DFT results

Sn₂PbC₃ in P3m1 by r2SCAN → volume per atom 16.9 Å³/atom
Zr₂ZnCaO₆ in P4/mmm by rigid-ion Morse (force field) → bulk modulus B0 183 GPa
Pb₂K₂Se₅ in C2/c by PBE (remark: doubtful: it includes the strain energy of another functional's geometry) → formation energy from the elements -0.59 eV/atom
FeO in Fm-3m, -0.5% biaxial strain in the (001) plane by PBEsol → density of electronic states g(E) within roughly 0.2 eV on either side of the Fermi level 0.656 states/eV per atom, average band velocity magnitude at EF 3.144 10⁵ m/s, spin polarization near the Fermi level -90.65 %, largest local spin magnetic moment μ_spin 3.602 Bohr magnetons, energy difference ΔE with respect to the unstrained lattice 0.547 meV atom⁻¹, average in-plane normal stress (+ tensile, − compressive) -1.617 GPa [measured: FeO (Fm-3m): ordered moment 4.03 μB (for Fe, for the composition Fe₀.₉₉O, at 8 K, by neutron diffraction, on a powder)]
Ni2NF in P-4m2 by PET-OMAD-S (machine-learned potential) (remark: without LO-TO splitting) → maximum zone-center phonon frequency (no LO-TO splitting) 828 1/cm
Cu₅Mg₂ in I4/mmm by PET-MAD-S 1.6 (machine-learned potential) (remark: without LO-TO splitting) → maximum zone-center phonon frequency (no LO-TO splitting) 278 1/cm
SnZnHgS₄ in I-4, -4.5% uniaxial strain along [110] by PBE+D3 → theoretical smallest valence-to-conduction band gap at the same k-point 1.280 eV
ordered HgS₀.₅Se₀.₅ in P3m1 by PBE (remark: doubtful: it includes the strain energy of another functional's geometry) → formation energy from the elements -0.19 eV/atom
L1₁-ordered CuPt by PBE → volume per atom 14.0 Å³/atom
VBiO₄ in Cmmm by PBEsol (remark: doubtful) → density of electronic states g(E) within roughly 0.2 eV on either side of the Fermi level 0.085 states/eV per atom
MnIn2O4 in Fd-3m, +1.5% biaxial strain in the (001) plane, other dimensions held by PBE → lowest optical-branch frequency at the BZ center (negative for an imaginary mode) 79.17 1/cm
RuSe2 in P42/mnm by PBEsol → ρλ along the c-axis 32.28 10⁻¹⁶ Ω m²
ordered Sc₀.₅Al₀.₅N in C2/m, +4.5% shear strain between [010] and [100] by RPBE → theoretical Eg 0.82 eV
CuAgCo in Imm2, at 6 GPa by r2SCAN → average band velocity magnitude at EF 4.127 10⁵ m/s, spin polarization near the Fermi level -55.03 %, largest local spin magnetic moment μ_spin 1.795 Bohr magnetons
Al3P2As in I-4m2 by vdW-DF2 → formation energy from the elements -0.83 eV/atom
Ta2S5 in Cmmm by MACE-MPA-0 (machine-learned potential) → volume per atom 24.8 Å³/atom